{"formula": "zinc blende Si0.5Ge0.5", "case": "at 4.5 gigapascals", "xc": "LDA", "remark": "without LO-TO splitting", "ω_max(Γ) [cm-1]": 432, "experiment": "Si0.5Ge0.5 (diamond-type random alloy, Fd-3m): highest zone-centre phonon = 490 cm⁻¹ (film, 300 K, Raman scattering)"}
{"formula": "Li3MoO3F3", "sg": "R3, No. 146", "xc": "mTASK", "computed bandgap [eV]": 5.26}
{"formula": "Cu2GeSTe2", "sg": "Imm2, No. 44", "case": "uniaxial strain ε = +3% along [001]", "xc": "BEEF-vdW", "DOS within ~0.2 eV of EF [states/eV per atom]": 0.310, "strain energy [meV per atom]": 2.077, "uniaxial tensile stress (negative in compression) [GPa]": 0.933}
{"formula": "PbTiF6", "sg": "Fm-3m, No. 225", "case": "+3% strain along the [001] axis, no transverse cell relaxation", "xc": "r²SCAN", "mean NN distance [Å]": 1.950, "d_min(F–first shell) [Å]": 1.877, "longest F–X distance (X = first-shell neighbor) [Å]": 1.883}
{"formula": "RuAl", "sg": "P2/m, No. 10", "xc": "GGA-PBEsol", "DOS within ~0.2 eV of EF [states/eV per atom]": 0.583, "Drude plasma energy ħω_p averaged over directions [eV]": 3.589, "directionally averaged resistivity–mean free path product [10⁻¹⁶ Ω m²]": 14.79}
{"formula": "ScAg5", "sg": "P4/mmm, No. 123", "xc": "HSE06", "E_form [eV/atom]": -0.10}
{"formula": "ordered Mg0.25Zn0.75S0.75Te0.25", "sg": "P3m1, No. 156", "xc": "HSE06", "E_form [eV/atom]": -0.98}
{"formula": "YHSSe", "sg": "P2_1/m, No. 11", "xc": "AM05", "average high-frequency dielectric constant": 6.404, "zero-frequency electronic refractive index (directional average)": 2.530}